* NiRhCo₂ (space group P3m1): PBEsol ρ_calc 10.18 g/cc, mean distance to the closest neighbouring atom 2.453 Å, lattice parameter a 2.553 Å, lattice constant c 8.075 Å, mean Ni-site bond distance (CN = 12) 2.535 Å
* Cd₃CoS₄ (space group Amm2): PBE ρ_calc 4.528 g/cc, mean distance to the closest neighbouring atom 2.427 Å, lattice parameter a 4.067 Å, b-axis lattice constant 8.172 Å, lattice constant c 11.57 Å, mean Co-site bond distance (CN = 4) 2.353 Å
* pyrite-type nickel disulphide (space group Pa-3), +2% biaxial strain in the (001) plane: PBEsol ρ_calc 4.745 g/cc, mean distance to the closest neighbouring atom 2.151 Å, minimum distance from Ni to its nearest neighbors 2.283 Å, d_max from Ni to its first coordination shell 2.370 Å, out-of-plane strain ε⊥ for the (001) orientation -1.780 %; vs experiment: unstrained NiS2 (vaesite, pyrite type, Pa-3): density 4.45 g/cm³ (X-ray density from cell)
* Sb₂ScAlO₆ (space group Pmm2): rev-vdW-DF2 ρ_calc 5.350 g/cc, mean distance to the closest neighbouring atom 1.949 Å, lattice parameter a 3.714 Å, b-axis lattice constant 7.315 Å, lattice constant c 4.701 Å, mean Sc-site bond distance (CN = 5) 2.028 Å
* Ge₅HfN₈ (space group Pm): PBE ρ_calc 5.749 g/cc, mean distance to the closest neighbouring atom 1.868 Å, lattice parameter a 8.205 Å, b-axis lattice constant 3.168 Å, lattice constant c 8.240 Å, angle between the a and c axes of the conventional cell 118.2 deg
* Hf₃Zr₄Si (space group Pmm2): PBE ρ_calc 8.882 g/cc, mean distance to the closest neighbouring atom 2.998 Å, lattice parameter a 3.231 Å, b-axis lattice constant 9.891 Å, lattice constant c 5.432 Å, mean Si-site bond distance (CN = 12) 3.073 Å
* RuWTi₂O₈ (space group Cm): r2SCAN ρ_calc 5.805 g/cc, mean distance to the closest neighbouring atom 1.876 Å, lattice parameter a 12.56 Å, b-axis lattice constant 3.861 Å, lattice constant c 6.409 Å, angle between the a and c axes of the conventional cell 110.6 deg
* TaAs (tantalum monoarsenide) (space group F-43m): PBE ρ_calc 8.682 g/cc, mean distance to the closest neighbouring atom 2.514 Å, lattice parameter a 5.806 Å, minimum distance from Ta to any other atom 2.514 Å
* ZrWNi (space group Imma), spins alternating (001) planes: PBE ρ_calc 11.20 g/cc, mean distance to the closest neighbouring atom 2.711 Å
* ordered Hf₀.₂₅Zr₀.₇₅O₂ (space group C2/c): PBE ρ_calc 7.000 g/cc, mean distance to the closest neighbouring atom 2.071 Å, lattice parameter a 10.22 Å, b-axis lattice constant 10.22 Å, lattice constant c 7.339 Å, angle between the a and c axes of the conventional cell 134.1 deg
* Fe₃PtCo₂ (space group P4/mmm): PBE ρ_calc 10.79 g/cc, mean distance to the closest neighbouring atom 2.493 Å, lattice parameter a 2.770 Å, lattice constant c 9.637 Å, mean Co-site bond distance (CN = 12) 2.563 Å
* K2PdC2 (space group P-3m1): PBEsol ρ_calc 2.959 g/cc, mean distance to the closest neighbouring atom 2.096 Å, lattice parameter a 5.085 Å, lattice constant c 5.227 Å, mean K-site bond distance (CN = 12) 3.357 Å; vs experiment: a = 5.106 Å (298 K, neutron powder diffraction)